{"formula": "In3Sb2As", "sg": "P3m1", "case": "+2.25% shear strain between [0001] and [11-20]", "xc": "B3LYP", "remark": "doubtful: the run may have ended in a false, metastable or unconverged electronic or spin state", "calculated smallest valence-to-conduction band gap at the same k-point [eV]": 0.525}
{"formula": "CsPbBrCl2 perovskite", "sg": "P4/mmm, no. 123", "case": "uniaxial strain ∥ [001]: +2.25%, transverse dimensions constant", "xc": "LDA (VWN)", "calculated smallest valence-to-conduction band gap at the same k-point [eV]": 1.471, "experiment": "unstrained CsPbBrCl2 (alloy, Pnma): band gap = 2.88 eV"}
{"formula": "Y2Sn2O5Se2", "sg": "I4/mmm, no. 139", "case": "under 4 GPa", "xc": "hybrid DFT (HSE06)", "calculated smallest valence-to-conduction band gap at the same k-point [eV]": 1.053}
{"formula": "Ga2InP3", "sg": "P3m1, no. 156", "case": "under biaxial strain of -2.25% in the (0001) plane", "xc": "GW (G0W0 from PBE)", "calculated smallest valence-to-conduction band gap at the same k-point [eV]": 1.760}